First-principles data

Hf$_2$TaRu (space group No. 123) / DFT (PBEsol) (remark: without LO-TO splitting) / ω$_{max}$(Γ): 180 cm⁻¹
LaAlGe (space group No. 191) / DFT (r2SCAN) / (ρλ)_c: 29.80 10⁻¹⁶ Ω m²
GeSiO$_4$ (space group No. 14) / PBEsol0+SOC / calculated minimum vertical band gap: 5.913 eV
In$_2$Al$_2$P$_3$As (space group No. 115), +3% uniaxial strain along [110], other dimensions held / hybrid DFT (HSE06) / calculated minimum vertical band gap: 1.765 eV / strain energy per atom: 7.460 meV per atom / uniaxial stress (tension positive): 3.353 GPa
Sr$_2$RuGaN (space group No. 123) / optB88-vdW / electronic DOS in a window of about ±0.2 eV centered on the Fermi energy: 0.444 states/eV per atom
KHI$_2$ (space group No. 140) / DFT (r2SCAN) / unit-cell parameter a: 8.044 Å / length of lattice vector c: 8.648 Å / ρ$_{calc}$: 3.489 g/cm^3 / ⟨d$_{NN}$⟩: 2.357 Å / shortest K–X distance (X in the first shell): 3.692 Å / distance from K to its farthest first-shell neighbor: 3.692 Å
Ta$_2$MoWC$_2$ (space group No. 156) / MACE-MPA-0 (machine-learned potential) / Voigt–Reuss–Hill shear modulus: 105.3 GPa / modulus of elasticity (Hill average): 279.3 GPa / elastic stiffness constant C$_{11}$: 434.5 GPa / elastic stiffness constant C$_{12}$: 155.0 GPa / elastic stiffness constant C$_{13}$: 188.0 GPa / elastic stiffness constant C$_{33}$: 493.9 GPa
Cd5S2Se3 (space group R-3m) / HISS / calculated minimum vertical band gap: 1.204 eV
Li$_3$GaI$_4$ (space group No. 139) / DFT (PBEsol) / ε(0): 26
rock-salt ScS, -1.5% uniaxial strain along [001] / hybrid DFT (HSE06) / calculated energy band gap: 0.0 eV [experimental value: unstrained ScS (Fm-3m): band gap 0 eV (a metal, no gap)]
InS (space group No. 58) / hybrid DFT (HSE06) / calculated energy band gap: 2.5 eV [experimental value: band gap 2.11 eV (orthorhombic, single crystal, 10 K, optical absorption)]
PbGe4 (space group R3m) / PET-OMat-S (machine-learned potential) / Voigt–Reuss–Hill shear modulus: 24.66 GPa / modulus of elasticity (Hill average): 62.65 GPa / elastic stiffness constant C$_{11}$: 79.61 GPa / elastic stiffness constant C$_{12}$: 26.45 GPa / elastic stiffness constant C$_{13}$: 26.89 GPa / elastic stiffness constant C$_{33}$: 89.49 GPa
CaYC$_4$ (space group No. 65) / DFT (r2SCAN) / Debye temperature from elastic wave velocities: 475.2 K
CoWF$_6$ (space group No. 148), on the lattice of MnWF6 / DFT (PBEsol) / lowest Γ-point phonon frequency excluding acoustic modes (imaginary reported as negative): 24.15 cm⁻¹
Ag4In (space group C2/m) / PET-MAD-S 1.6 (machine-learned potential) (remark: doubtful) / formation energy per atom: 0.0 eV/atom
zinc-blende CoN, -1.5% uniaxial strain along [110] / PET-OMAD-S (machine-learned potential) / strain energy per atom: 0.565 meV per atom / uniaxial stress (tension positive): -1.573 GPa
TaMnRh$_2$ (space group No. 123) / hybrid DFT (HSE06) (remark: doubtful: it relaxed to a cell whose proportions differ from the given one's by over 8%) / elastic stiffness constant C$_{13}$: 183.8 GPa / elastic stiffness constant C$_{33}$: 345.2 GPa / elastic stiffness constant C$_{44}$: 100.8 GPa / max. atomic spin moment m$_s$: 4.164 μB / ν$_H$: 0.310 / polycrystalline longitudinal elastic wave velocity v$_l$: 5.294 km/s
CaScCu$_2$Si$_2$ (space group No. 164) / hybrid DFT (HSE06) / elastic stiffness constant C$_{33}$: 92.85 GPa / elastic stiffness constant C$_{44}$: 41.63 GPa / ν$_H$: 0.233 / polycrystalline longitudinal elastic wave velocity v$_l$: 5.958 km/s / S-wave velocity of the polycrystalline material: 3.514 km/s / Debye temperature from elastic wave velocities: 443.6 K
Ru$_2$W$_3$CN$_4$ (space group No. 156), on the lattice of Ti2W3CN4 / r²SCAN+rVV10 / electronic DOS in a window of about ±0.2 eV centered on the Fermi energy: 0.476 states/eV per atom
Mg$_2$AuIn (space group No. 65) / vdW-DF3-opt1 / formation energy per atom: -0.3 eV/atom
InGaAl2N4 (space group I-4, no. 82), -1.5% biaxial strain in the (001) plane / DFT (r2SCAN) / strain energy per atom: 4.426 meV per atom / average in-plane stress (tensile positive): -3.942 GPa
Zr3S4Te2 (space group P-3m1), at 3 GPa / rVV10 (remark: without LO-TO splitting) / ω$_{max}$(Γ): 324 cm⁻¹
Nb$_2$Ni (space group No. 140), +2.4% biaxial strain in the (100) plane, other dimensions held / DFT (r2SCAN) / ⟨d$_{NN}$⟩: 2.601 Å / shortest Ni–X distance (X in the first shell): 2.487 Å / distance from Ni to its farthest first-shell neighbor: 2.683 Å
Cd4Mg2Se3STe2 (space group C2) / hybrid DFT (HSE06) (remark: without LO-TO splitting) / ω$_{max}$(Γ): 306 cm⁻¹